First-principles data

formula	space group	system	theory	V/N [Å^3/atom]	lab value
MnSi$_{2}$O$_{5}$	C2/c	FM	PBEsol	9.8	-
TiZrO$_{4}$	Cmmm	-	r2SCAN	11.7	-
CdZn$_{3}$O$_{4}$	Amm2	-	SevenNet-l3i5 (machine-learned potential)	14.1	-
BeAu$_{4}$Se$_{6}$	R$\bar{3}$m	-	MACE-MPA-0 (machine-learned potential)	26.8	-
HfTi2N3	P-3m1	-	PBE	10.3	-
sulvanite Cu3NbTe4	P-43m	-	LDA	24.1	-
Y$_{3}$Sc$_{4}$N$_{7}$	Cm	biaxially strained by -1% in the (001) plane	r2SCAN	12.7	-
Mg$_{3}$Al$_{2}$O$_{6}$	R3m	biaxially strained by -0.8% in the (0001) plane	PBEsol	10.4	-
LaYTa$_{2}$S$_{8}$	Cm	-	r2SCAN+rVV10	23.2	-
In$_{4}$SeS$_{3}$	P1	biaxially strained by -0.75% in the (001) plane	r2SCAN+D3(BJ)	24.3	-
Pd$_{2}$Ni$_{7}$Sn$_{3}$	P3m1	-	PET-OMat-S (machine-learned potential)	13.9	-
TaWSi$_{4}$	C2/m	biaxially strained by +1.2% in the (010) plane	PBE	14.4	-
SnCdO2	P4/nmm	-	LDA	15.2	-
ZrPtS$_{4}$	P2/m	-	rev-vdW-DF2	20.3	-
Sc2PBr	P4/mmm	at 4 GPa	PET-MAD-S 1.6 (machine-learned potential)	17.9	-
Co$_{3}$NiSi$_{8}$	Pmmm	uniaxial strain ε = +3% along [100]	PET-OMat-S (machine-learned potential)	13.0	-
B1 lead selenide	-	-	PW91	29.9	volume = 28.45 Å³/atom (120 K, diffraction)
Zr3Ni3Sb4	I-43d	at 2.5 GPa	PET-OMAD-S (machine-learned potential)	18.0	Zr3Ni3Sb4 (I-43d) at ambient pressure: volume = 18.60 Å³/atom (295 K, diffraction)
W$_{3}$MoSe$_{2}$Te$_{6}$	Pm	biaxially strained by -0.5% in the (001) plane	PBE+D3(BJ)	23.5	-
Hf$_{3}$Si$_{3}$N$_{8}$	R3	uniaxial strain ε = +1% along [1$\bar{1}$00]	CHGNet 0.3.0 (machine-learned potential)	12.0	-
Mo4Se5S3	Cm	+0.5% uniaxial strain along [010]	LDA	18.7	-
YSc$_{4}$AlN$_{6}$	P4mm	-	PBEsol	11.4	-
TiSn$_{3}$S$_{8}$	R$\bar{3}$m	biaxially strained by +1.5% in the (0001) plane	SevenNet-l3i5 (machine-learned potential)	24.0	-
LiBiV4O12	P-1	at 2.5 GPa	LAK	11.9	-